crystal & symmetry & experiment & theory & V/N [Å³/atom] \\
\hline
hexagonal zinc thioindate & #164 & volume = 22.63 Å³/atom (diffraction) & r²SCAN+rVV10 & 23.1 \\
TiMnGa2 & #123 & - & r2SCAN meta-GGA & 14.9 \\
GaCr4Te8 & #216 & - & r2SCAN meta-GGA & 27.8 \\
TiV2C & #129 & - & DFT (PBEsol) & 11.8 \\
HfZr5N6 & #12 & - & r2SCAN meta-GGA & 12.0 \\
Li2MgCdP2 & #115 & - & HSE06 hybrid DFT & 18.3 \\
Tl2IrF6 & #164 & - & r2SCAN meta-GGA & 16.4 \\
CoSc7Cl12 & #148 & - & r²SCAN+rVV10 & 22.7 \\
Mn3Co3Ga2 & #160 & - & r2SCAN meta-GGA & 12.1 \\
Hf2ReZn & Fm-3m & - & r2SCAN meta-GGA & 17.7 \\
zeta-Fe2N-type tungsten hemicarbide & - & - & DFT (PBEsol) & 12.3 \\
SrTiN2 & P4/nmm & - & HSE06 hybrid DFT & 14.4 \\
Ga2AlN3 & #44 & - & r²SCANh & 11.0 \\
Ga3AlO6 & #148 & - & r²SCANh & 9.3 \\
Ni3TeO6 & R3 & volume = 10.34 Å³/atom (diffraction) & r2SCAN meta-GGA & 10.3 \\
TbPdSb2 & P4/nmm & - & r2SCAN meta-GGA & 23.5 \\